A two-dimensional crystal of WVSe4 (same cell size and shape as WMoSe4) was studied in vdW-DF-C09, where its net magnetic moment μ equals 0.12 μ_B/atom. cubic double perovskite Sr2MnMoO6 (space group Fm-3m) was studied in LDA+U, where its net magnetic moment μ equals 0.50 μ_B/atom. EuVS4 (space group I41/amd) was studied in GGA-PBEsol, where its net magnetic moment μ equals 1.00 μ_B/atom. FePt (space group R-3m) (spins alternating (11-20) planes) was studied in GGA-PBE, where its net magnetic moment μ equals 0.00 μ_B/atom. In experiments on FePt (P4/mmm), the saturation moment per atom is 1.7 μB (magnetization). Within GGA-PBE, MnCoO2 (space group I41/amd) is found to have a net magnetic moment μ of 1.70 μ_B/atom. FeSe (iron selenide) (space group Cmme) (ε_biax = +2.4% in the (001) plane, all other strains zero) was studied in LAK, where its net magnetic moment μ equals 0.00 μ_B/atom. Within r²SCAN, ThGd (space group Pm-3m) (remark: not the ground state) is found to have a net magnetic moment μ of 3.87 μ_B/atom. Within revPBE, In2MnZrTe4 (space group I-42m) is found to have a net magnetic moment μ of 0.00 μ_B/atom. Within LDA, Mn2Al2PbSi (space group P4mm) (magnetic ordering: ferromagnetic) is found to have a net magnetic moment μ of 0.45 μ_B/atom. Cr4OS3Cl4 (space group Pmm2) was studied in r²SCAN, where its net magnetic moment μ equals 1.00 μ_B/atom. Within PBE+U, CdMnZnS3 (space group Imm2) (+1.5% biaxial strain in the (001) plane) is found to have a net magnetic moment μ of 0.00 μ_B/atom. Within GGA-PBEsol, Mn3HgSeSTe2 (space group P3m1) is found to have a net magnetic moment μ of 1.85 μ_B/atom. Within GGA-PBE, FeNiB (space group Fmmm) (under biaxial strain of -2% in the (010) plane) is found to have a net magnetic moment μ of 0.61 μ_B/atom. Within r²SCAN, Pt4V2Nb2O13 (space group Imm2) is found to have a net magnetic moment μ of 0.09 μ_B/atom. Within PBE+U, Mg17Eu2Ru4 (space group I-42m) is found to have a net magnetic moment μ of 0.61 μ_B/atom. Within SCAN, Co5Pd (space group R32) (-2% axial strain in the [1-100] direction) is found to have a net magnetic moment μ of 1.56 μ_B/atom. Within GGA-PBE, TiW3Co8 (space group P-4m2) (remark: doubtful: the run may have ended in a false, metastable or unconverged electronic or spin state) is found to have a net magnetic moment μ of 0.00 μ_B/atom. RbCr3F10 (space group Pmma) was studied in PBE+U, where its net magnetic moment μ equals 0.00 μ_B/atom. Within rSCAN, MgCdCr4Se8 (space group F-43m) (magnetic ordering: ferromagnetic) is found to have a net magnetic moment μ of 0.86 μ_B/atom. LiNbO3-type manganese titanate (under an applied pressure of 4 GPa) was studied in BLYP, where its net magnetic moment μ equals 0.00 μ_B/atom. Cr2HF (space group P-4m2) (under an applied pressure of 6 GPa) was studied in LDA (remark: not the ground state), where its net magnetic moment μ equals 0.00 μ_B/atom. Hg2CuTi-type Mn2CoGe was studied in GGA-PBE (remark: doubtful), where its net magnetic moment μ equals 0.75 μ_B/atom. When it is measured, the saturation moment per atom is 0.7475 μB (polycrystal, 5 K, SQUID). Ni3Fe (space group R-3m) was studied in r²SCAN, where its net magnetic moment μ equals 1.26 μ_B/atom. In the lab, Ni3Fe (Cu3Au type, Pm-3m) shows a saturation moment per atom of 1.2 μB (0 K, ordered state). Within SCAN, PdMnSb (space group I-4m2) (on the lattice of CuMnSb) is found to have a net magnetic moment μ of 0.00 μ_B/atom. In experiments on unstrained PdMnSb (C1b, F-43m), the saturation moment per atom is 1.32 μB.